{"formula": "MnFe₂", "sg": "Fmmm", "case": "+4.5% shear strain between [001] and [100]", "xc": "AM05", "mean density of states in a window of roughly ±0.2 eV centred on E_F [states/eV per atom]": 1.188, "average Fermi velocity [10⁵ m/s]": 2.800, "spin polarisation near the Fermi level [%]": 49.72, "largest atomic spin magnetic moment [μB]": 2.264}
{"formula": "Si", "case": "sheet", "xc": "DFT (LDA)", "vacuum work function [eV]": 4.65}
{"formula": "Pb₃SnS₂Se₂", "sg": "Pmmm", "xc": "PET-OMAD-S (machine-learned potential)", "ΔE_f [eV/atom]": -0.50}
{"formula": "WSeTe", "case": "2D slab, -2.4% biaxial strain in its plane", "xc": "DFT (r2SCAN)", "calculated direct gap E_g,dir [eV]": 1.497}
{"formula": "PtNi3AuZn3", "sg": "P-4m2", "case": "+1.6% biaxial strain in the (100) plane", "xc": "DFT-PBE", "remark": "doubtful: the average over energy may be far from the value at the Fermi level itself, and can even change the other way", "mean density of states in a window of roughly ±0.2 eV centred on E_F [states/eV per atom]": 0.676}
{"formula": "In₂PSb", "sg": "P3m1", "case": "+1% biaxial strain in the (0001) plane, other dimensions held", "xc": "SCAN", "mean density of states in a window of roughly ±0.2 eV centred on E_F [states/eV per atom]": 0.035}
{"formula": "Sn₂PF", "sg": "Pmn2₁", "xc": "DFT (r2SCAN)", "remark": "doubtful: it includes the strain energy of another functional's geometry", "ΔE_f [eV/atom]": -0.81}
{"formula": "PbFCl-type YOCl", "xc": "PET-OMat-S (machine-learned potential)", "volume [Å³ per atom]": 17.1, "observed": "volume = 16.75 Å³/atom (diffraction)"}
{"formula": "HgBa2CuO4", "sg": "P4/mmm", "case": "+1.5% biaxial strain in the (001) plane", "xc": "DFT-PBEsol", "calculated energy gap [eV]": 0.00}
{"formula": "GaAlP₂", "sg": "P3m1", "xc": "DFT-PBE", "volume [Å³ per atom]": 21.0}
{"formula": "NiAg₂O₄", "sg": "I4₁/a", "xc": "PET-OMAD-S (machine-learned potential)", "incompressibility [GPa]": 123}
{"formula": "Y₂ZrSiO₇", "sg": "Cm", "xc": "DFT (r2SCAN)", "effective mass of electrons [mₑ]": 0.51}